Simulation summary

Task: estimate the r2SCAN result for Au2ScMg (Fm-3m).
Answer: V/N 18.4 A^3/atom

Q: What does LDA give for BAlAs2 (Pmm2) (+1.5% biaxial strain in the (001) plane)?
A: The V/N is 17.8 A^3/atom.

Q: What does PBEsol give for Cu4Ca4SbAs3 (I4mm) (at 20 GPa)?
A: The V/N is 16.2 A^3/atom.

Q: What does r2SCAN+SOC give for aluminium (Al) (Cmcm)?
A: The V/N is 17.3 A^3/atom.
Measurements on Al (Fm-3m) find a volume of 16.60 Å³/atom (diffraction).

Task: estimate the SCAN+rVV10 result for ZrLuPSe (R3m).
Answer: V/N 20.3 A^3/atom

Task: estimate the HSE06 result for Zr4O2SbS (P-6m2).
Answer: V/N 15.9 A^3/atom

Q: What does r2SCAN+rVV10 give for TaLa3O7 (C222_1) (remark: doubtful)?
A: The V/N is 15.1 A^3/atom.

Task: estimate the MACE-MPA-0 (machine-learned potential) result for V4InZnC2 (P-6m2).
Answer: V/N 12.8 A^3/atom

Q: What does HSE06 give for InLa (Cmcm)?
A: The V/N is 33.3 A^3/atom.

Task: estimate the r2SCAN result for Mo3NbTa (I4mm).
Answer: V/N 16.5 A^3/atom

Q: What does PET-OMat-S (machine-learned potential) give for CaPb2SnTe4 (P2/m) (+1.2% uniaxial strain along [001])?
A: The V/N is 34.4 A^3/atom.

Q: What does PBEsol give for CdMg2O3 (P-3m1) (at 2 GPa)?
A: The V/N is 10.5 A^3/atom.

Q: What does PBEsol+U+SOC give for cubic spinel zinc orthosilicate?
A: The V/N is 9.7 A^3/atom.
Measurements on Zn2SiO4 (R-3) find a volume of 12.52 Å³/atom (diffraction).

Task: estimate the LDA result for Cu3AsSe3S (R3m) (at 2 GPa).
Answer: V/N 19.2 A^3/atom

Task: estimate the r2SCAN+D3(BJ) result for 8H-zinc monosulfide (-2.4% biaxial strain in the (10-10) plane).
Answer: V/N 18.7 A^3/atom
In experiments on unstrained ZnS (8-layer polytype, P63mc), the volume is 19.71 Å³/atom (diffraction).

Q: What does PET-OMat-S (machine-learned potential) give for TiCoGe (P-62m) (-3.6% uniaxial strain along [11-20])?
A: The V/N is 13.6 A^3/atom.

Q: What does optB88-vdW give for Mg3NSb (Pm-3m) (at 6 GPa)?
A: The V/N is 15.9 A^3/atom.

Task: estimate the PBEsol result for SnCaSeTe (Pmm2).
Answer: V/N 29.0 A^3/atom

Q: What does BEEF-vdW give for Zn2HgCdSe3Te (P1)?
A: The V/N is 28.9 A^3/atom.

Q: What does LDA give for 9R-BaRuO3 (R-3m)?
A: The V/N is 13.1 A^3/atom.
When BaRuO3 (R-3m) is measured, the volume is 13.78 Å³/atom (diffraction).

Q: What does r2SCAN give for Mo2Ge3 (I4/mmm)?
A: The V/N is 15.1 A^3/atom.

Q: What does PBEsol give for MgCu2SnTe4 (I-42m)?
A: The V/N is 29.3 A^3/atom.

Q: What does PET-OMat-S+D3(BJ) (machine-learned potential) give for tellurium(IV) oxide (TeO2) (C2/c)?
A: The V/N is 15.7 A^3/atom.
When TeO2 (P41212) is measured, the volume is 14.66 Å³/atom (diffraction).

Q: What does MS2 give for LaSnN (P4/nmm)?
A: The V/N is 24.7 A^3/atom.